{"formula": "Ta2MoSi5C8", "sg": "R3m", "xc": "PET-OMAD-S (machine-learned potential)", "volume [Å³/atom]": 11.6}
{"formula": "SrAg3Al2", "sg": "P6/mmm, hexagonal", "case": "under uniaxial strain of +1.5% in the [0001] direction", "xc": "MACE-MPA-0 (machine-learned potential)", "volume [Å³/atom]": 21.5}
{"formula": "Al4B2As5Sb", "sg": "P3m1", "xc": "DFT (PBEsol)", "volume [Å³/atom]": 20.7}
{"formula": "ScMg3AlO6", "sg": "R3m, rhombohedral", "xc": "DFT (PBEsol)", "volume [Å³/atom]": 11.2}
{"formula": "CeIrAl4Sn2", "sg": "P4/mmm, tetragonal", "xc": "DFT (PBEsol)", "volume [Å³/atom]": 20.8}
{"formula": "C2H6Hg", "sg": "P21/c, monoclinic", "xc": "r2SCAN+D3(BJ)", "volume [Å³/atom]": 10.6}
{"formula": "CaYLi2Sn2", "sg": "P-3m1", "xc": "DFT (PBEsol)", "volume [Å³/atom]": 23.5}
{"formula": "KBaAs", "sg": "P-62m, hexagonal", "xc": "MS-B86bl", "volume [Å³/atom]": 36.4}
{"formula": "CaSnO3", "sg": "P4/mbm, tetragonal", "expt.": "CaSnO3 (Pm-3m): volume 10.97 Å³/atom (diffraction)", "xc": "r2SCAN meta-GGA", "volume [Å³/atom]": 12.6}
{"formula": "Sc2Se3", "sg": "Fddd, orthorhombic", "xc": "DFT (PBEsol)", "volume [Å³/atom]": 23.2}
{"formula": "ScCuS2O8", "sg": "C2/m, monoclinic", "xc": "DFT (PBEsol)", "volume [Å³/atom]": 14.7}
{"formula": "Sr2PtAl", "sg": "R3m, rhombohedral", "xc": "DFT (PBEsol)", "volume [Å³/atom]": 32.9}
{"formula": "Ni2PbGa2", "sg": "P63/mmc, hexagonal", "xc": "DFT (PBEsol)", "volume [Å³/atom]": 16.3}
{"formula": "AgIn", "sg": "Pm-3m, cubic", "xc": "DFT-LDA", "volume [Å³/atom]": 19.1}
{"formula": "NbMoSe4", "sg": "P-3m1", "case": "+0.75% uniaxial strain along [11-20]", "xc": "r2SCAN+D3(BJ)", "volume [Å³/atom]": 21.4}
{"formula": "ordered Mg0.5Cd0.5Se", "sg": "I-42d, tetragonal", "xc": "DFT (PBEsol)", "volume [Å³/atom]": 27.1}